First-principles data

Compound & Space group & Method & Remark & Result & measured \\
\hline
UN & R-3m & r2SCAN & - & average interband ε₂ between 800 and 2500 nm 23 & - \\
orthorhombic Y6Pd2Zn & Immm & r2SCAN & - & electronic DOS at the Fermi energy 0.98 per eV per atom & - \\
monoclinic Ca3MgCu & P2_1/m & r2SCAN & - & nearest-neighbour Cu–Cu distance 2.45 Å; distance between the nearest calcium and copper atoms 3.04 Å; distance between the nearest calcium and magnesium atoms 3.32 Å & - \\
monoclinic AgAu2Sn4 & C2/m & r2SCAN & - & 450 nm reflectance 76 %; 550 nm reflectance 76 %; 633 nm reflectance 75 %; 650 nm reflectance 75 % & - \\
orthorhombic ScMg5In2 & Amm2 & r2SCAN & - & mean net atomic charge of Sc from Bader analysis 1.16 e; mean net atomic charge of Mg from Bader analysis 1.07 e; mean net atomic charge of In from Bader analysis -3.26 e & - \\
rhombohedral Fr5Rb3H8 & R-3m & r²SCAN+rVV10 & - & ΔE(VB1–VB2) 0.00 eV & - \\
orthorhombic Ag2PdF5 & Immm & r2SCAN & - & effective mass of electrons 5.60 m_e & - \\
orthorhombic ScRh5 & Cmmm & r2SCAN & - & interband contribution to ε_2 at 0.5 eV 125; interband contribution to ε_2 at 0.75 eV 85; interband contribution to ε_2 at 1 eV 70; interband contribution to ε_2 at 1.25 eV 58; interband contribution to ε_2 at 1.5 eV 46; interband contribution to ε_2 at 2 eV 31 & - \\
tetragonal CaPtCuGe2 & I-4m2 & r2SCAN & - & worst-axis ρ_0λ 12.0 ×10⁻¹⁶ Ω m² & - \\
tetragonal FePd6Ga & P4/mmm & r2SCAN & metallic, and in good metals electrons carry most of the heat & Pugh's ratio B/G 3.45; longitudinal sound velocity v_L 4.79 km s⁻¹; sound velocity v_T (shear mode) 2.19 km s⁻¹; Debye sound velocity v_D 2.47 km s⁻¹; θ_D 301 K; κ_L,min 0.86 W/m-K & - \\
hexagonal Ni2P & - & r2SCAN & metallic, and in good metals electrons carry most of the heat & κ_e (Wiedemann–Franz, 300 K) 18 W/m-K; Pugh's ratio B/G 4.92; longitudinal sound velocity v_L 5.94 km s⁻¹; sound velocity v_T (shear mode) 2.37 km s⁻¹; Debye sound velocity v_D 2.69 km s⁻¹; θ_D 361 K; κ_L,min 1.2 W/m-K & - \\
triclinic C20H28AuS6 & P-1 & r²SCAN+rVV10 & - & mean atomic volume 10.0 Å³/atom & - \\
Mg6AgIn & P-6m2 & r2SCAN & - & 450 nm reflectance 83 %; 550 nm reflectance 83 %; 633 nm reflectance 82 %; 650 nm reflectance 81 % & - \\
hexagonal Cs2Te2 & P-62m & r²SCAN+rVV10 & - & theoretical min. direct gap 1.18 eV; theoretical band gap including spin-orbit coupling 0.68 eV & - \\
orthorhombic Sr2LaCu4O8 & Cmmm & r2SCAN & - & average Bader volume per Sr atom 16.9 Å³; average Bader volume per La atom 16.9 Å³; average Bader volume per Cu atom 11.2 Å³; average Bader volume per O atom 12.8 Å³ & - \\
FrCuCl2 & Cmcm & r²SCAN+rVV10 & - & ΔE(VB1–VB2) 0.00 eV & - \\
triclinic C11H10ClNO2S & P-1 & r²SCAN+rVV10 & - & theoretical electronic band gap 3.89 eV & - \\
orthorhombic AgCuVO4 & Pnma & r2SCAN & - & electron effective mass m_e* along the b direction 12 m_e & - \\
orthorhombic Y2PdCuGa4 & Amm2 & r2SCAN & - & mean atomic volume 17.9 Å³/atom & - \\
orthorhombic CuF2 & Pbca & r²SCAN+U & - & mean atomic volume 10.8 Å³/atom & CuF2 (P21/c): volume 11.57 Å³/atom (diffraction) \\
Tl2SnAs2S6 & P-3 & r²SCAN+rVV10 shifted to the HSE06 gap & - & theoretical energy difference ΔE (absorption onset minus band gap) 0.25 eV; direct absorption onset at α = 10 μm⁻¹ 2.38 eV; direct contribution to the absorption coefficient at 589 nm 3.6 per μm; ideal PCE at 0.5 μm absorber thickness (direct transitions only) 21.2 % & - \\
δ′-LiAl3 & - & r2SCAN & - & ΔH_f -0.08 eV atom⁻¹ & - \\
monoclinic AgInGa2 & P2_1/m & r2SCAN & - & EFG V_zz (Ag) 1.06 ×10²¹ V/m²; η of the EFG at Ag 0.55; EFG V_zz (In) -10.8 ×10²¹ V/m²; η of the EFG at In 0.79; In NQCC (absolute value) 201 MHz; maximum indium nuclear quadrupole resonance (NQR) frequency 31.7 MHz & - \\
Rb3Pb2MnF9 & P-3m1 & r²SCAN+U shifted to the HSE06 gap & - & direct absorption onset at α = 1 μm⁻¹ 4.53 eV; theoretical energy difference ΔE (absorption onset minus band gap) 0.30 eV; direct absorption onset at α = 10 μm⁻¹ 4.64 eV; direct contribution to the absorption coefficient at 589 nm 0.00 per μm; ideal PCE at 0.5 μm absorber thickness (direct transitions only) 0.0 % & - \\